Calculated properties

formula & space group & system & measured & functional & cell volume per atom [A^3/atom] \\
\hline
Ta4AuSiC2 & P-6m2 & - & - & r2SCAN+SOC & 14.2 \\
NaLi$_2$N$_9$ & C2/m & - & - & r²SCAN & 11.8 \\
AlN & F$\bar{4}$3m & at 6 GPa & AlN (P63mc) at ambient pressure: volume = 10.43 Å³/atom (diffraction) & PET-MAD-S 1.6 (machine-learned potential) & 10.1 \\
hexagonal PtSn & - & - & volume = 19.91 Å³/atom (diffraction) & TPSS & 20.4 \\